With PBEsol0, we obtain for the point defect V_As[0] (site 3 of 6) in In5AlAs6 (space group P3m1) (36-atom cell) a highest spin moment of any atom of 0.052 μ_B.

With DFT-r2SCAN, we obtain for Pd2Si (space group P-62m) a density of states N(E) averaged over approximately E_F ± 0.2 eV of 0.189 states/eV per atom.

With SCAN, we obtain for In2SbBi (0 1 0) (space group P2_1/m) (9.7 Å film) a calculated band gap of 0.00 eV.

With DFT-PBEsol, we obtain for the point defect Sb_Se in a sheet of PtSe2 (12.5% Sb) (remark: doubtful) a work function φ of 5.54 eV.

With PBE+D3, we obtain for SrZnAlSi2 (11-20) (space group P3m1) (8.3 Å film) a calculated band gap of 0.00 eV.

Calculations on NiSi (0 1 0) (space group Pmmn) (6.6 Å film) with MACE-MPA-0 (machine-learned potential) (remark: doubtful) yield a surface energy σ of 1.67 J/m^2.

When Mo0.5W0.5Se2 (monolayer, P63/mmc) is measured, the optical gap is 1.57 eV (monolayer, 300 K, photoluminescence). Calculations on the point defect V_Se[0] (next to 3 Mo) in WMoSe4 (space group P-6m2) (24-atom cell) with HSE06@PBE yield a calculated maximum gap around the Fermi energy of 0.735 eV and a calculated E_LUMO − E_HOMO of 0.735 eV.

With DFT-r2SCAN, we obtain for InAlP2 (space group Cm) an a of 13.32 angstrom, a unit-cell edge length b of 4.014 angstrom, a c of 11.37 angstrom and an interaxial angle β in the conventional cell of 115.3 degrees.

Calculations on ZnCd3Se4O12 (space group P-1) with DFT-PBEsol yield an electron effective mass m* of 0.69 m_0.

Calculations on AgCrSe2 (11-20) (space group R3m) (3.8 Å film) with DFT-PBE yield a surface energy σ of 0.31 J/m^2.

Calculations on InGaAlAs3 (0 1 0) (space group Cm) (4.1 Å film) with DFT-PBEsol yield a conduction band minimum below the vacuum level of 3.70 eV.

Calculations on the (100) surface of Li3Cl2I (space group I4/mmm) (3.9 Å film) with DFT-PBEsol yield an ionization energy of 5.44 eV.

Calculations on Al5Sb2PAs2 (space group Cm) with DFT-PBEsol yield a harmonic mean of the directional hole effective masses of 0.342 m_0 and a ΔH_mix relative to Al5P3As2 (Imm2) and Al5Sb3As2 (Imm2) of 19.55 meV per atom.

In experiments on bulk SrSiN2 (P21/c), the band gap is 4.2 eV (powder, diffuse reflectance). Calculations on SrSiN2 (0 1 0) (space group P2_1/c) (7.3 Å film) with DFT-PBE yield a calculated band gap of 1.86 eV.

With DFT-PBEsol, we obtain for InAlO3 (space group R3) a bulk elastic modulus of 163 GPa.

Calculations on a neutral Te-on-Ag antisite in AgAlTe2 (space group R-3m) (28-atom cell) with RPBE yield a density of states N(E) averaged over approximately E_F ± 0.4 eV of 0.302 states/eV per atom.